At the r2SCAN+rVV10+SOC level, La₂Au₆Tl (P3̄m1, no. 164) shows a volume of 22.3 Å³ per atom.
According to r2SCAN+D3(BJ), VSn₄Te₁₀ (P3̄m1, no. 164) (remark: doubtful: it relaxed to a cell whose proportions differ from the given one's by over 8%) has a formation enthalpy of -0.18 eV/atom.
According to DFT (PBEsol), Zr₃As₄ (I4̄3d, no. 220) (under uniaxial strain of -0.8% in the [001] direction) has a volume of 18.8 Å³ per atom.
According to PET-OMat-S (machine-learned potential), MgCd₃Te₄ (P4̄3m, no. 215) has a bulk modulus of 35 GPa.
At the HSE06 hybrid DFT level, Na₂SeS (P6₃mc, no. 186) ((101̄0) biaxial strain, ε = -1.6%) shows a calculated energy gap of 1.89 eV.
At the r2SCAN meta-GGA level, HgCd₅S₂Te₄ (P3m1, no. 156) shows a formation enthalpy of -0.54 eV/atom.
At the PBEsol+U+D3(BJ) level, GdSc₂ZnN (P4/mmm, no. 123) shows a stiffness matrix element C13 of 37.04 GPa, a stiffness matrix element C33 of 243.7 GPa, a stiffness matrix element C44 of 64.00 GPa, a highest spin moment of any atom of 7.026 μB, a Poisson's ratio (Hill) of 0.227 and a polycrystalline longitudinal elastic wave velocity vl of 5.774 km s⁻¹.
At the r2SCAN meta-GGA level, BaPbAu₂As₂ (P3̄m1, no. 164) ((112̄0)-plane biaxial strain: +1.6%, cell clamped out of plane) shows an average nearest-neighbor distance ⟨dNN⟩ of 2.865 Å, a smallest first-neighbour distance of gold of 2.620 Å and a longest Au bond length in the first coordination shell of 2.625 Å.
According to DFT (PBEsol), Ba₃Y₄O₉ (R3, no. 146) has a lattice parameter a of 6.046 Å, a c-axis length of 25.28 Å, a ρ_calc of 5.674 g/cm^3, an average nearest-neighbor distance ⟨dNN⟩ of 2.293 Å, a smallest first-neighbour distance of oxygen of 2.194 Å and a longest O bond length in the first coordination shell of 2.423 Å. Experimentally, Ba3Y4O9 (R3) has a = 6.11, c = 25.187 Å (293 K, X-ray and neutron powder diffraction).
According to SevenNet-0 (machine-learned potential), AgCu₄NiSn₂ (Pm, no. 6) ((010) biaxial strain, ε = -1%) has a volume of 14.8 Å³ per atom.
According to HSE06 hybrid DFT, Mg₂LaZnP₃ (P6₃/mmc, no. 194) has a CBM effective mass of 0.43 m₀.
At the PET-MAD-S 1.6 (machine-learned potential) level, Na₃RbK₂Bi₂ (P3m1, no. 156) (remark: without LO-TO splitting) shows a highest phonon wavenumber at q = 0 (without LO–TO splitting) of 174 1/cm.